First-principles data

BaCu8Mg2V6O26 (#6)
functional: r2SCAN+U with independent particles and r2SCAN+U's gap, at long wavelengths
static birefringence Δn (IPA): 0.144
index of refraction n(λ → ∞) at the independent-particle level: 2.40

CdP2 (Pna21)
functional: r2SCAN with independent particles and HSE06's gap, at long wavelengths
static birefringence Δn (IPA): 0.085
index of refraction n(λ → ∞) at the independent-particle level: 2.89
experimental value: CdP2 (P43212): refractive index = 3.281 (single crystal, at 632.8 nm, along c, 293 K)

Cu3(AsO4)2 (P-1)
functional: r2SCAN+U with independent particles and r2SCAN+U's gap, at long wavelengths
static birefringence Δn (IPA): 0.188
index of refraction n(λ → ∞) at the independent-particle level: 2.04
experimental value: Cu3(AsO4)2 (lammerite, P21/c): refractive index = 1.9 (at 589 nm)

ZnBe3Se4 (#215)
functional: an independent-particle absorption spectrum (r2SCAN+rVV10, shifted to HSE06's gap)
static birefringence Δn (IPA): 0.000
spread in the absorption edge across light polarizations: 0.00 eV
index of refraction n(λ → ∞) at the independent-particle level: 2.39
independent-particle electronic dielectric constant: 5.72
calculated absorption onset relative to the band gap: 0.49 eV

Mg3ReH7 (#194)
functional: r2SCAN with independent particles and HSE06's gap, at long wavelengths
static birefringence Δn (IPA): 0.034
index of refraction n(λ → ∞) at the independent-particle level: 2.16

HgIn4P4S (#160)
functional: r2SCAN+rVV10 with independent particles and HSE06's gap, at long wavelengths
static birefringence Δn (IPA): 0.052
index of refraction n(λ → ∞) at the independent-particle level: 2.98

wurtzite-stannite Cu2ZnGeS4 (#31)
functional: r2SCAN+rVV10 with independent particles and HSE06's gap, at long wavelengths
static birefringence Δn (IPA): 0.112
index of refraction n(λ → ∞) at the independent-particle level: 2.64
experimental value: Cu2ZnGeS4 (I-4): refractive index = 2.65 (at 886 nm, variable-angle spectroscopic ellipsometry)

Ti3SnO8 (#3)
functional: r2SCAN with independent particles and HSE06's gap, at long wavelengths
static birefringence Δn (IPA): 0.121
index of refraction n(λ → ∞) at the independent-particle level: 2.28